DFT results

1. Li2O (dilithium oxide) (#62), (100) in-plane biaxial strain of +1.5%: AM05 hole effective mass m_h* harmonically averaged over directions 1.520 m₀
2. RuCo3Si8 (#65): LDA (VWN) calculated band-gap energy 0.00 eV
3. Rh4Pt6Ni2CuAu3 (P1): PBEsol crystal density 17.09 g cm⁻³, mean nearest-neighbor separation 2.625 Å, length of lattice vector a 4.722 Å, b lattice parameter 5.456 Å, lattice parameter c 9.794 Å, average nearest-neighbor distance at the 12-coordinate Rh site 2.683 Å
4. NaBaHgBi (#216), biaxially strained by +1.5% in the (111) plane, cell otherwise fixed: GW (G₀W₀@r²SCAN) calculated band-gap energy 1.21 eV
5. PdCu2Al3 (P4/mmm): PBEsol ΔE_f -0.44 eV atom⁻¹
6. TiSiGe (#38): r2SCAN atomic volume 15.1 A^3/atom
7. Ir (iridium), (110) in-plane biaxial strain of +1.5%: PBEsol atomic volume 14.4 A^3/atom [experimental value: unstrained Ir (Fm-3m): volume = 14.15 Å³/atom (diffraction)]
8. Sn4GeSiC2 (#6): SevenNet-l3i5 (machine-learned potential) atomic volume 24.2 A^3/atom
9. Ba2OsBiO6 (#148): LAK (remark: doubtful: the run may have ended in a false, metastable or unconverged electronic or spin state) calculated band-gap energy 0.00 eV
10. ZrTi2SnS8 (#12): GFN1-xTB (tight binding) atomic volume 19.2 A^3/atom
11. C3H8ClNO4 (#14): PBEsol+D3(BJ) m_e* 1.19 m₀
12. LaZn3Al (#107), under 2 GPa pressure: r2SCAN atomic volume 19.2 A^3/atom
13. MgSc2Fe (#123): HSE12s compression modulus 73 GPa
14. Mg10SeSTe8 (#21): GAM calculated band-gap energy 2.34 eV
15. La2Cu2AlInGa4 (#25), (100) in-plane biaxial strain of -0.75%: vdW-DF-C09 calculated band-gap energy 0.00 eV
16. Sc2InTe (P63/mmc): r²SCAN+rVV10 near-Fermi-level density of states (DOS, window half-width ≈ 0.2 eV) 0.597 states/eV per atom
17. Cs2CaCd2S4 (C2/m): PET-OMAD-S (machine-learned potential) softest optical mode frequency at q = 0 (negative if unstable) 41.86 cm⁻¹
18. ZnCdSe4 (#14): SCAN+rVV10 calculated band-gap energy 1.06 eV
19. wurtzite mercury(II) telluride: r2SCAN atomic volume 35.6 A^3/atom [experimental value: HgTe (F-43m): volume = 34.01 Å³/atom (diffraction)]
20. UHg2 (#191): PBEsol net spin moment 1.05 μB/atom
21. TaIr (#221): LDA atomic volume 15.7 A^3/atom [experimental value: TaIr (Pmma): volume = 15.47 Å³/atom (diffraction)]
22. MgLi2SnS4 (#121): MACE-MPA-0 (machine-learned potential) C44 24.71 GPa, VRH Poisson's ratio 0.285, polycrystalline longitudinal sound velocity 4.836 km s⁻¹, S-wave velocity of the polycrystalline material 2.653 km s⁻¹, elastic Debye temperature θ_D 311.9 K
23. Heusler MnCo2Sn, biaxially strained by +1.5% in the (111) plane, cell otherwise fixed: BLYP net spin moment 1.25 μB/atom [experimental value: unstrained MnCo2Sn (Fm-3m): saturation moment per atom = 1.27 μB]
24. C26H12F2N2O4 (P21/c): HISS calculated band-gap energy 2.74 eV
25. Sr5Bi2OSe (P4/mmm): SG4 elastic Debye temperature θ_D 226.9 K
26. ZrNiSn (zirconium nickel stannide) (#63): r²SCAN+D3(BJ) crystal density 8.038 g cm⁻³, mean nearest-neighbor separation 2.534 Å, length of lattice vector a 3.550 Å, b lattice parameter 15.46 Å, lattice parameter c 4.045 Å, first-shell ⟨d⟩ at the Sn site 2.501 Å [experimental value: ZrNiSn (MgAgAs type, F-43m): density = 7.81 g/cm³ (X-ray density, X-ray powder diffraction)]
27. AgAuS2 (#12), (010) in-plane biaxial strain of +0.75%: LDA near-Fermi-level density of states (DOS, window half-width ≈ 0.2 eV) 0.123 states/eV per atom
28. BaAl2ZrO6 (R32): RPA@r²SCAN ΔE_f -3.19 eV atom⁻¹
29. LuScCu2O2Se2 (#99), -4.5% [110] uniaxial strain, lateral dimensions fixed: HSE06 onset of the high-absorption region (α ≥ 10/μm) 3.163 eV, R(589 nm) 23.98 %, RI at 589 nm 2.920, absorption index k at 589 nm 0.000, RI at 193 nm 2.810, absorption index k at 193 nm 1.362
30. MgScAlTe4 (#82): r2SCAN C13 18.95 GPa, C33 33.17 GPa, C44 13.60 GPa, VRH Poisson's ratio 0.306, polycrystalline longitudinal sound velocity 3.116 km s⁻¹, S-wave velocity of the polycrystalline material 1.648 km s⁻¹
31. Al4BPAs4 (Imm2): r2SCAN crystal density 3.647 g cm⁻³, mean nearest-neighbor separation 2.348 Å, length of lattice vector a 3.825 Å, b lattice parameter 3.840 Å, lattice parameter c 27.86 Å, average nearest-neighbor distance at the 4-coordinate Al site 2.414 Å
32. CaPd4O8 (R-3m): r2SCAN length of lattice vector a 6.189 Å, lattice parameter c 16.62 Å, crystal density 5.366 g cm⁻³, mean nearest-neighbor separation 2.066 Å, shortest O–X distance (X in the first shell) 2.021 Å, maximum distance from O to its first-shell neighbors 2.168 Å